CdAl2O4 in Imma, +4.5% biaxial strain in the (001) plane
functional: HSE06+BSE
index of refraction at 589 nm (excitons included): 1.919

Ruddlesden-Popper Sr2SnO4 in I4/mmm, no. 139, at 6 gigapascals
functional: HSE06+BSE
index of refraction at 589 nm (excitons included): 2.022

Ge3Si3N8 in R3, no. 146, -3% uniaxial deformation along [0001]
functional: G0W0+BSE
index of refraction at 589 nm (excitons included): 2.166

Mg6GeO8 in Fm-3m, -0.8% biaxial strain in the (001) plane
functional: HSE06+BSE
index of refraction at 589 nm (excitons included): 1.816

cubic GaN, -0.8% uniaxial deformation along [110]
functional: HSE06+BSE
index of refraction at 589 nm (excitons included): 2.544
experimental value: unstrained GaN (zincblende, F-43m): refractive index 2.3 (at 1550 nm)

InOBr in Pmmn
functional: G0W0+BSE
index of refraction at 589 nm (excitons included): 2.127

AlSiGe2C3N in Pm, no. 6
functional: HSE06+BSE
index of refraction at 589 nm (excitons included): 2.665

LaAgTiO4 (lanthanum silver titanium oxide) in P4/nmm, no. 129, at 3 gigapascals
functional: HSE06+BSE
index of refraction at 589 nm (excitons included): 2.295

benitoite-type BaSi4O9
functional: G0W0+BSE
index of refraction at 589 nm (excitons included): 1.689

BaSiO3 in R-3m, no. 166, +0.75% (0001) biaxial strain
functional: HSE06+BSE
index of refraction at 589 nm (excitons included): 1.975
experimental value: unstrained BaSiO3 (amorphous): refractive index 1.646 (at 589 nm)

RbZn2I5 (rubidium zinc iodide) in C2, no. 5
functional: HSE06+BSE
index of refraction at 589 nm (excitons included): 2.161

La2ScGaO6 in C2/m, on the lattice of La2ScAlO6
functional: G0W0+BSE
index of refraction at 589 nm (excitons included): 2.209

Pb2HfZrO6 in Fm-3m
functional: G0W0+BSE
index of refraction at 589 nm (excitons included): 2.768

rhombohedral perovskite LaAlO3, +1.2% shear, axes [1-100] and [11-20]
functional: HSE06+BSE
index of refraction at 589 nm (excitons included): 2.147
experimental value: unstrained LaAlO3 (R-3c): refractive index 2 (at 1240 nm, spectroscopic ellipsometry)

calcium ferrite-type CaAl2O4
functional: HSE06+BSE
index of refraction at 589 nm (excitons included): 1.885
experimental value: CaAl2O4 (P21/c): refractive index 1.643 (at 589 nm)

CN in Pnnm, no. 58
functional: G0W0+BSE
index of refraction at 589 nm (excitons included): 2.186
experimental value: CN (Pbca): refractive index 1.462 (film, at 670 nm, 100 K, two-laser interferometry)